DFT results

## AlCoV$_2$ in I4/mmm
PBEsol results
lattice constant a: 4.021 Å
lattice constant c: 12.18 Å

## Sc$_3$AsSe$_2$ in C2/m
r²SCAN results
lattice constant a: 6.699 Å
lattice constant b: 11.61 Å
lattice constant c: 6.735 Å
density: 4.944 g/cm³
mean distance to the nearest neighbour: 2.694 Å
β of the conventional cell: 109.4 °

## AlAg$_2$Y in Fm$\bar{3}$m, (110) slab, slab thickness = 7.1 Å
PBEsol results
density of states within about 0.2 eV of the Fermi level: 0.598 states/eV per atom

## Ag$_2$Ba$_2$S$_2$Se in C2/m, (001) slab, slab thickness = 5.9 Å
r²SCAN results
ionization potential: 4.3 eV

## MnN in I4/mmm
HSE06 results
density of states within about 0.4 eV of the Fermi level: 0.202 states/eV per atom
largest spin moment on one atom: 3.710 μB
observed: MnN (theta-MnN, tetragonally distorted NaCl type, I4/mmm): ordered moment = 3.3 μB (for Mn, 300 K, neutron powder diffraction)

## GeS2 in I-42d, Fe substituting for Ge, 1 in 16
HSE06 results
lattice constant a: 5.754 Å
lattice constant c: 8.930 Å
mean distance from the doped site to its 4 nearest neighbours: 2.217 Å
change in volume per atom: -0.135 %

## SnMgP$_2$O$_8$ in C2/m, germanium-on-phosphorus substitution (Ge$_\text{P}$), 1 of 6 replaced
HSE12s results
remark: doubtful
computed widest gap near the Fermi level: 3.131 eV

## Mg3AuAg2 in P4/mmm
LDA (VWN) results
density of states within about 0.2 eV of the Fermi level: 0.295 states/eV per atom

## AuCuY$_2$Mg$_3$ in Amm2
r2SCAN+rVV10 results
computed band gap: 0.0 eV

## VTaO$_5$ in P4/n, (100) slab, slab thickness = 10.2 Å
PBEsol results
remark: doubtful: the cell's symmetry or starting geometry may have kept it from a lower structure
surface energy: 0.8 J/m²

## Sc5Si3 in P63/mcm, Ti substituting for Sc (8-fold site), 1 in 30
r2SCAN+SOC results
density of states within about 0.4 eV of the Fermi level: 0.632 states/eV per atom

## Cs2MgBr4 in I4/mmm, (100) surface, 10.7 Å film
HSE06 results
computed band gap: 4.5 eV

## CoPS in P2$_1$/c, (110) slab, slab thickness = 11.3 Å
r2SCAN+rVV10 results
ionization potential: 5.0 eV

## Ga$_2$La$_2$Mg in P4/mbm, lithium-on-gallium substitution (Li$_\text{Ga}$), 1 of 12 replaced
TM results
density of states within about 0.4 eV of the Fermi level: 1.033 states/eV per atom

## Pt$_4$Sr$_2$Si$_3$ in C2, neutral platinum vacancy (V$_\text{Pt}$) (4-fold site), 36 atoms per supercell
r²SCAN results
remark: doubtful: the cells may differ in a second way, such as a distortion that only some of them made, so their differences needn't come from the stated change
largest shift of a host atom: 0.257 Å

## AgAuSc in P4/nmm, (100) slab, slab thickness = 5.3 Å
HSE06 results
density of states within about 0.2 eV of the Fermi level: 0.501 states/eV per atom

## AgPt$_4$Te$_8$ in I$\bar{4}$m2
PBEsol results
density of states within about 0.4 eV of the Fermi level: 0.419 states/eV per atom

## chalcopyrite AgGaS2 in I-42d, Nb substituting for Ga, 1 in 8
HSE06 results
remark: doubtful
computed widest gap near the Fermi level: 0.923 eV
observed: undoped AgGaS2 (I-42d): band gap = 2.73 eV

## NbZr$_2$Hf$_2$S$_{10}$ in P$\bar{3}$m1, neutral sulfur vacancy (V$_\text{S}$) (site 3 of 5), 45-atom simulation cell, with respect to the elemental phases
r2SCAN+D3(BJ) results
defect formation energy: 4.5 eV

## PdSi$_2$P$_3$ in Imm2, neutral silicon interstitial (Si$_\text{i}$), 30-atom simulation cell, with respect to the elemental phases
HSE06 results
remark: doubtful: it includes the strain energy of another functional's geometry
defect formation energy: 2.5 eV

## Au$_5$PdV$_2$ in I4/mmm
SevenNet-0 (machine-learned potential) results
elastic Debye temperature: 148.5 K

## PtSbAs in P2$_1$/c, (110) slab, slab thickness = 8.8 Å
BEEF-vdW results
remark: doubtful: it includes the strain energy of another functional's geometry
surface energy: 1.1 J/m²

## Bi$_2$Pt$_3$Se$_2$ in I2$_1$3, tin-on-platinum substitution (Sn$_\text{Pt}$), 1 of 12 replaced
r²SCAN results
substitution energy: 1.4 eV

## BiSb3S3Te3 in Pm, sheet, 1 layer
HISS+SOC results
computed smallest direct gap: 1.245 eV

## In$_3$HfTi$_{12}$ in Imm2
PET-OMat-S (machine-learned potential) results
energy of formation: -0.1 eV per atom

## orthorhombic Cu$_2$GeSe$_3$, sulfur-on-selenium substitution (S$_\text{Se}$) (next to 3 Cu and 1 Ge), 1 of 15 replaced
HSE06 results
density of states within about 0.4 eV of the Fermi level: 0.051 states/eV per atom

## ZnCaSi in P6$_3$/mmc
WC results
density of states within about 0.4 eV of the Fermi level: 0.287 states/eV per atom

## MgHgPbSiP4 in I-4
PBEsol results
remark: doubtful
mean electron mass: 0.09 electron masses

## HgCdO$_2$ in Pmmn
r2SCAN+D3(BJ) results
energy of formation: -0.8 eV per atom

## Pd$_6$SrSi$_4$ in P$\bar{6}$m2, platinum-on-palladium substitution (Pt$_\text{Pd}$) (12-fold site), 1 of 18 replaced
HSE06 results
remark: doubtful: it includes the strain energy of another functional's geometry
substitution energy: -0.2 eV

## ScSb$_3$Se$_4$Te$_2$, 2D sheet
HSE06 results
remark: doubtful
ionization potential: 6.0 eV

## Ga$_2$In$_3$Te$_5$ in I4/mmm, (110) slab, slab thickness = 12.1 Å
HSEsol results
remark: doubtful: it includes the strain energy of another functional's geometry
surface energy: 0.3 J/m²